When Zr4AlN3 [Pm-3m] is calculated with r²SCAN, the density ρ is 6.375 g/cm3, the average nearest-neighbor distance is 2.417 Å, the cell parameter a is 4.835 Å and the average of the 6 shortest interatomic distances from the Al site is 2.417 Å.
When HfZrSbP [R3m] is calculated with r²SCAN, the density ρ is 8.376 g/cm3, the average nearest-neighbor distance is 2.670 Å, the cell parameter a is 3.794 Å, the cell length c is 20.15 Å and the average of the 6 shortest interatomic distances from the Sb site is 2.946 Å.
When Ga₃Al₄P₆As [R3m] is calculated with r²SCAN, the density ρ is 3.301 g/cm3, the average nearest-neighbor distance is 2.372 Å, the cell parameter a is 3.887 Å, the cell length c is 66.65 Å and the average of the 4 shortest interatomic distances from the As site is 2.421 Å.
We ran r²SCAN on NaAg₂BiBrCl₅ [P1] and found that its density ρ is 4.375 g/cm3, its average nearest-neighbor distance is 2.692 Å, its cell parameter a is 6.986 Å, its b lattice parameter is 6.992 Å, its cell length c is 7.394 Å and its average distance from Br to its 4 nearest neighbors is 2.884 Å.
We ran r²SCAN on SrCa₂Sb₂ [P3̄m1] and found that its density ρ is 3.726 g/cm3, its average nearest-neighbor distance is 3.194 Å, its cell parameter a is 5.141 Å, its cell length c is 8.010 Å and its average of the 7 shortest interatomic distances from the Sb site is 3.311 Å.
When Ga₄PBiSb₂ [Pmm2] is calculated with r²SCAN, the density ρ is 5.828 g/cm3, the average nearest-neighbor distance is 2.525 Å, the cell parameter a is 4.248 Å, the b lattice parameter is 8.531 Å, the cell length c is 5.995 Å and the average of the 4 shortest interatomic distances from the Bi site is 2.726 Å.
When LaYAgAl [P4mm] is calculated with r²SCAN, the density ρ is 5.878 g/cm3, the average nearest-neighbor distance is 3.135 Å, the cell parameter a is 3.626 Å, the cell length c is 7.794 Å and the average of the 13 shortest interatomic distances from the Al site is 3.362 Å.
When LiZrRhSn [F4̄3m] ((001) biaxial strain, ε = -1.5%) is calculated with r²SCAN, the density ρ is 8.056 g/cm3, the average nearest-neighbor distance is 2.777 Å, the shortest Sn–neighbor distance in the first coordination shell is 2.777 Å, the distance from tin to the furthest atom in its first coordination sphere is 2.777 Å and the out-of-plane strain normal to (001) is 1.640 %.
When In₃AsSb₂ [P4̄m2] is calculated with r²SCAN, the density ρ is 5.568 g/cm3, the average nearest-neighbor distance is 2.757 Å, the cell parameter a is 4.536 Å, the cell length c is 19.21 Å and the average of the 4 shortest interatomic distances from the In site is 2.778 Å.
We ran r²SCAN on La₃ZnCdSn₂ [Imm2] and found that its density ρ is 6.597 g/cm3, its average nearest-neighbor distance is 2.958 Å, its cell parameter a is 4.540 Å, its b lattice parameter is 4.652 Å, its cell length c is 19.83 Å and its average distance from Zn to its 3 nearest neighbors is 2.657 Å.
When magnesium metavanadate (MgV₂O₆) [C2/m] (pressurized to 16 GPa) is calculated with r²SCAN, the density ρ is 4.180 g/cm3, the average nearest-neighbor distance is 1.728 Å, the shortest V–neighbor distance in the first coordination shell is 1.666 Å, the distance from vanadium to the furthest atom in its first coordination sphere is 2.088 Å and the volumetric strain is -24.30 %.
We ran r²SCAN on Ca2In2O5 [I-42m] and found that its density ρ is 4.902 g/cm3, its average nearest-neighbor distance is 2.143 Å, its cell parameter a is 5.091 Å, its cell length c is 10.19 Å and its average of the 6 shortest interatomic distances from the Ca site is 2.437 Å.
When Li₂AgBiF₆ [R3] is calculated with r²SCAN, the density ρ is 6.241 g/cm3, the average nearest-neighbor distance is 2.033 Å, the cell parameter a is 5.519 Å, the cell length c is 13.46 Å and the average of the 4 shortest interatomic distances from the F site is 2.202 Å.
When Rb2AuBr3Cl [Amm2] is calculated with r²SCAN, the density ρ is 4.179 g/cm3, the average nearest-neighbor distance is 2.771 Å, the cell parameter a is 4.464 Å, the b lattice parameter is 10.49 Å, the cell length c is 10.91 Å and the average of the 4 shortest interatomic distances from the Au site is 2.547 Å.
When SnS2 [P42/nmc] is calculated with r2SCAN+D3(BJ), the density ρ is 3.922 g/cm3, the average nearest-neighbor distance is 2.413 Å, the cell parameter a is 3.757 Å, the cell length c is 10.97 Å and the average of the 4 shortest interatomic distances from the Sn site is 2.413 Å. Experiment gives SnS2 (P-3m1) a density of 4.5 g/cm³ (288 to 298 K).
When W2ZrMoS8 [P3m1] is calculated with r2SCAN+rVV10, the density ρ is 5.887 g/cm3, the average nearest-neighbor distance is 2.446 Å, the cell parameter a is 3.262 Å, the cell length c is 24.84 Å and the average of the 6 shortest interatomic distances from the Zr site is 2.505 Å.
We ran r²SCAN on Au₂PdInSb [P3m1] and found that its density ρ is 11.28 g/cm3, its average nearest-neighbor distance is 2.765 Å, its cell parameter a is 4.128 Å, its cell length c is 7.353 Å and its average of the 7 shortest interatomic distances from the Pd site is 2.783 Å.
When AlGaP₂ [P4̄m2] (3/3 SL) is calculated with r²SCAN, the density ρ is 3.227 g/cm3, the average nearest-neighbor distance is 2.366 Å, the cell parameter a is 3.866 Å, the cell length c is 16.39 Å, the average distance from Ga to its 4 nearest neighbors is 2.364 Å and the average distance from Al to its 4 nearest neighbors is 2.369 Å.
We ran HSE on Pb₃ZnSSe₃ [Amm2] and found that its density ρ is 7.047 g/cm3, its average nearest-neighbor distance is 2.658 Å, its cell parameter a is 4.234 Å, its b lattice parameter is 11.45 Å, its cell length c is 9.292 Å and its mean Se NN distance is 2.559 Å.
When La₂OsPd [Amm2] is calculated with r²SCAN, the density ρ is 9.852 g/cm3.
We ran GGA-PBEsol on MgZnCl4 [I-4] and found that its density ρ is 2.301 g/cm3, its average nearest-neighbor distance is 2.278 Å, its average distance from Zn to its 4 nearest neighbors is 2.263 Å and its average distance from Mg to its 4 nearest neighbors is 2.353 Å.
When MgAl₂Ge₂ [P3̄m1] is calculated with r²SCAN, the density ρ is 3.779 g/cm3, the average nearest-neighbor distance is 2.585 Å, the cell parameter a is 4.093 Å, the cell length c is 6.770 Å and the average of the 6 shortest interatomic distances from the Mg site is 2.878 Å. In the lab, MgAl2Ge2 (P-3m1) shows a = 4.117, c = 6.787 Å (X-ray powder diffraction).
When CrGe2 [I4/mmm] is calculated with r²SCAN, the density ρ is 8.021 g/cm3, the average nearest-neighbor distance is 2.557 Å, the cell parameter a is 3.204 Å, the cell length c is 7.954 Å and the average of the 10 shortest interatomic distances from the Ge site is 2.637 Å.
We ran r²SCAN on Nb₂Ir₃ [Immm] and found that its density ρ is 16.23 g/cm3, its average nearest-neighbor distance is 2.750 Å, its cell parameter a is 2.831 Å, its b lattice parameter is 3.833 Å, its cell length c is 14.38 Å and its average of the 12 shortest interatomic distances from the Ir site is 2.803 Å.
We ran r²SCAN on BaRhZn₂ [R3̄m] and found that its density ρ is 6.561 g/cm3, its average nearest-neighbor distance is 2.737 Å, its cell parameter a is 4.351 Å, its cell length c is 17.18 Å and its average of the 6 shortest interatomic distances from the Rh site is 2.549 Å.
When Ta₃W₂ [I4/mmm] is calculated with r²SCAN, the density ρ is 17.75 g/cm3, the average nearest-neighbor distance is 2.780 Å, the cell parameter a is 3.239 Å, the cell length c is 16.24 Å and the average of the 8 shortest interatomic distances from the W site is 2.790 Å.
When CdSO4 [Cmcm] is calculated with r²SCAN, the density ρ is 4.733 g/cm3, the average nearest-neighbor distance is 1.609 Å, the cell parameter a is 6.790 Å, the b lattice parameter is 6.314 Å, the cell length c is 6.825 Å and the average of the 8 shortest interatomic distances from the Cd site is 2.433 Å. Experimentally, CdSO4 (Pmn21) has a density of 4.69 g/cm³ (293 K).
We ran r²SCAN on Ba₆In₄AsP₇ [P1] and found that its density ρ is 4.736 g/cm3, its average nearest-neighbor distance is 2.791 Å, its cell parameter a is 7.142 Å, its b lattice parameter is 8.925 Å, its cell length c is 8.944 Å and its average distance from P to its 2 nearest neighbors is 2.609 Å.
We ran GGA-PBEsol on LaInAlGe₂ [P3m1] and found that its density ρ is 5.968 g/cm3, its average nearest-neighbor distance is 2.745 Å, its cell parameter a is 4.453 Å, its cell length c is 6.902 Å and its average of the 6 shortest interatomic distances from the La site is 3.124 Å.
We ran HSE on BaSe [R3m] and found that its density ρ is 4.935 g/cm3, its average nearest-neighbor distance is 3.303 Å, its cell parameter a is 4.582 Å, its cell length c is 24.02 Å and its average of the 6 shortest interatomic distances from the Se site is 3.317 Å. In experiments on BaSe (cubic, Fm-3m), the density is 5.02 g/cm³ (298 K).
When Sc₃TiIn₄ [I4/mmm] is calculated with r²SCAN, the density ρ is 6.192 g/cm3, the average nearest-neighbor distance is 3.119 Å, the cell parameter a is 6.259 Å, the cell length c is 8.791 Å and the average of the 12 shortest interatomic distances from the Ti site is 3.122 Å.
We ran r2SCAN+rVV10 on HfZr₄S₁₀ [C2/m] and found that its density ρ is 4.199 g/cm3, its average nearest-neighbor distance is 2.557 Å, its cell parameter a is 22.36 Å, its b lattice parameter is 3.667 Å, its cell length c is 8.649 Å and its conventional unit cell angle β is 105.6 °.